DFT results

compound & space group & case & theory & cell volume per atom [Å³/atom] & measured \\
\hline
strontium diboride (SrB$_2$) & P6/mmm, no. 191 & - & r2SCAN+D3(BJ)-ATM & 14 & - \\
half-Heusler ZrNiSn & F-43m & - & DFT (PBEsol) & 19 & volume = 19.04 Å³/atom (diffraction) \\
fcc calcium & Fm$\bar{3}$m, no. 225 & - & PET-OMAD-S (machine-learned potential) & 41 & volume = 43.34 Å³/atom (diffraction) \\
AlB2-type zirconium diboride & - & - & optB86b-vdW & 10 & volume = 10.18 Å³/atom (diffraction) \\
iridium (Ir) & - & at 2.5 GPa & DFT (PBE) & 14 & Ir (Fm-3m) at ambient pressure: volume = 14.15 Å³/atom (diffraction) \\
rock-salt MgS & Fm-3m & +1.5% uniaxial strain along [110] & DFT (PBEsol) & 18 & unstrained MgS (Fm-3m): volume = 17.61 Å³/atom (diffraction) \\
indium aluminum nitride InAl$_3$N$_4$ & P3m1, no. 156 & - & DFT-LDA & 11 & - \\
alpha-diplatinum silicide & - & at 8 GPa & r2SCAN meta-GGA & 15 & Pt2Si (I4/mmm) at ambient pressure: volume = 15.49 Å³/atom (diffraction) \\
β-Li3N & P63/mmc & -3% uniaxial strain along [1-100] & WC & 9 & unstrained Li3N (P6/mmm): volume = 11.36 Å³/atom (diffraction) \\
CaCN2 & R-3m & +0.8% biaxial strain in the (0001) plane & r2SCAN meta-GGA & 15 & unstrained CaCN2 (R-3m): volume = 14.54 Å³/atom (diffraction) \\
C1 Si1 W1 & I4mm, no. 107 & - & r2SCAN meta-GGA & 13 & - \\
gallium aluminum nitride GaAl$_3$N$_4$ & P$\bar{4}$m2, no. 115 & - & PET-OMAD-S (machine-learned potential) & 11 & - \\
Li & Fm-3m & +1.2% biaxial strain in the (110) plane & SevenNet-l3i5 (machine-learned potential) & 20 & unstrained Li (Fm-3m): volume = 21.35 Å³/atom (diffraction) \\
niobium (Nb) & - & at 4 GPa & PET-OMAD-S (machine-learned potential) & 17 & Nb (Im-3m) at ambient pressure: volume = 18.07 Å³/atom (diffraction) \\
YAg & Pm-3m & - & DFT-LDA & 22 & volume = 23.70 Å³/atom (diffraction) \\
CsCl-type CsI & Pm-3m & - & DFT (PBEsol) & 46 & volume = 47.62 Å³/atom (diffraction) \\
tantalum ruthenium nitride TaRuN & P4/nmm, no. 129 & - & DFT (PBEsol) & 12 & - \\
As1 B3 N2 & I$\bar{4}$m2, no. 119 & - & DFT (PBEsol) & 8 & - \\
chalcopyrite copper indium sulfide & I$\bar{4}$2d, no. 122 & - & PET-OMAD-S (machine-learned potential) & 21 & volume = 21.20 Å³/atom (diffraction) \\
TiWAl$_6$ intermetallic & Cmmm, no. 65 & - & DFT (PBEsol) & 15 & - \\
strontium tungsten selenide SrWSe$_4$ & I4$_1$/a, no. 88 & - & DFT (PBEsol) & 29 & - \\
half-Heusler YNiSb & - & - & PET-OMat-S (machine-learned potential) & 21 & volume = 20.96 Å³/atom (diffraction) \\
zirconium vanadium boride ZrV$_2$B$_6$ & R$\bar{3}$m, no. 166 & - & PET-OMAD-S (machine-learned potential) & 9 & - \\
Hg2 S1 Te1 & P$\bar{4}$m2, no. 115 & - & DFT (PBEsol) & 30 & - \\